GW (G₀W₀@PBEsol) run on InGaO₃ [P6₃/mmc] finished: calculated band gap = 2.51 eV; vs experiment: InGaO3 (β-Ga2O3 type, C2/m): band gap 3.3 eV (approximate)
DFT (r2SCAN) run on MgCl2, sheet finished: calculated band gap = 7.06 eV
DFT (PBE) run on cubic hafnium(IV) nitride [I4̄3d], (111) plane strained biaxially by +1% finished: calculated band gap = 1.02 eV; vs experiment: unstrained Hf3N4 (I-43d): band gap 2.05 eV (soft X-ray absorption and emission spectroscopy)
DFT (LDA) run on In₃As₂Sb [Cm] finished: calculated band gap = 0.00 eV
r2SCAN+D4 run on Al₄TeSe₂S [P3m1], [11̄00]–[112̄0] shear strain: +2.25% finished: calculated band gap = 0.65 eV
PBE+D3 run on Ga₄CaO₇ [C2/c] finished: calculated band gap = 2.49 eV
HSEsol run on chromium sulfur bromide [Pmmn] finished: calculated band gap = 1.69 eV; vs experiment: optical gap 1.37 eV (20 K, exciton resonance from polarised reflectance)
HSE06+D3(BJ)-ATM run on Hf2ZrTiO8 [C222], +3.6% biaxial strain in the (001) plane, other dimensions held finished: calculated band gap = 4.43 eV